Simulation summary

1. SrCd2As2 in P-3m1, trigonal: PBEsol lattice constant a 4.441 Å, lattice constant c 7.337 Å, density 6.125 g/cm³ [observed: a = 4.46, c = 7.42 Å]
2. AlB2-type NbB2 in P6/mmm, +1% uniaxial strain along [0001]: PBEsol lattice constant a 3.087 Å, lattice constant c 3.324 Å, density 6.933 g/cm³, mean distance to the nearest neighbour 2.000 Å, shortest distance from Nb to its first shell of neighbours 2.437 Å, longest distance from Nb to its first shell of neighbours 2.437 Å [observed: unstrained NbB2 (hexagonal, P6/mmm): density 6.97 g/cm³; unstrained NbB2 (ε, AlB2 type, P6/mmm): a = 3.089, c = 3.3 Å]
3. HfZr2N3 in I4/mmm, tetragonal: PBEsol lattice constant a 3.205 Å, lattice constant c 13.61 Å, density 9.575 g/cm³, mean distance to the nearest neighbour 2.242 Å
4. face-centered cubic Ir: PBEsol lattice constant a 3.833 Å, density 22.67 g/cm³, mean distance to the nearest neighbour 2.710 Å, mean distance from Ir to its 12 nearest neighbours 2.710 Å [observed: a = 3.839 Å (293 K), density 22420 kg/m³ (fcc, 290 K)]
5. B3 BeTe: PBEsol lattice constant a 5.612 Å, density 5.134 g/cm³, mean distance to the nearest neighbour 2.430 Å, mean distance from Te to its 4 nearest neighbours 2.430 Å [observed: a = 5.626 Å (sphalerite, 298 K), density 5.09 g/cm³]
6. bromargyrite (AgBr): PBEsol lattice constant a 5.673 Å, density 6.833 g/cm³, mean distance to the nearest neighbour 2.836 Å [observed: a = 5.76 Å, density 6.47 g/cm³ (face centered cubic)]
7. TiCuAl2 in P4/mmm, tetragonal: PBEsol lattice constant a 2.848 Å, lattice constant c 7.044 Å, density 4.807 g/cm³, mean distance to the nearest neighbour 2.620 Å
8. hexagonal La2O3, at 8 GPa: PBEsol lattice constant a 3.873 Å, lattice constant c 5.795 Å, density 7.188 g/cm³, mean distance to the nearest neighbour 2.387 Å, shortest distance from La to its first shell of neighbours 2.325 Å, longest distance from La to its first shell of neighbours 2.634 Å [observed: La2O3 (P-3m1) at ambient pressure: density 6.51 g/cm³ (theoretical full density); La2O3 (hexagonal, P-3m1) at ambient pressure: a = 3.938, c = 6.142 Å]
9. zinc-blende InP in F-43m, -1.5% biaxial strain in the (111) plane: PBEsol lattice constant a 5.834 Å, density 4.880 g/cm³, mean distance to the nearest neighbour 2.522 Å, shortest distance from In to its first shell of neighbours 2.522 Å, longest distance from In to its first shell of neighbours 2.538 Å, strain normal to the (111) plane 0.940 % [observed: unstrained InP (F-43m): a = 5.87 Å (300 K), density 4.787 g/cm³ (300 K)]
10. ordered Cd0.5Zn0.5S in P-4m2, tetragonal, at 1 GPa: PBEsol lattice constant a 3.913 Å, lattice constant c 5.635 Å, density 4.657 g/cm³, mean distance to the nearest neighbour 2.371 Å, shortest distance from S to its first shell of neighbours 2.328 Å, longest distance from S to its first shell of neighbours 2.499 Å
11. D022 TiAl3 in I4/mmm, tetragonal, +1.6% [001] uniaxial strain: PBEsol lattice constant a 3.806 Å, lattice constant c 8.693 Å, density 3.397 g/cm³, mean distance to the nearest neighbour 2.691 Å, shortest distance from Ti to its first shell of neighbours 2.691 Å, longest distance from Ti to its first shell of neighbours 2.889 Å [observed: unstrained TiAl3 (D0_22, I4/mmm): a = 3.85, c = 8.59 Å; unstrained TiAl3 (I4/mmm): density 3.36 g/cm³]
12. Ti in Fm-3m, at 4 GPa: PBEsol lattice constant a 4.012 Å, density 4.923 g/cm³, mean distance to the nearest neighbour 2.837 Å, shortest distance from Ti to its first shell of neighbours 2.837 Å, longest distance from Ti to its first shell of neighbours 2.837 Å, change in volume -3.243 % [observed: Ti (P63/mmc) at ambient pressure: density 4540 kg/m³, or 4.54 g/cm³ (at STP); Ti (fcc, Fm-3m): a = 4.116 Å (film, nanostructure, nanocrystalline, ECR plasma sputtered on NaCl, X-ray and electron diffraction)]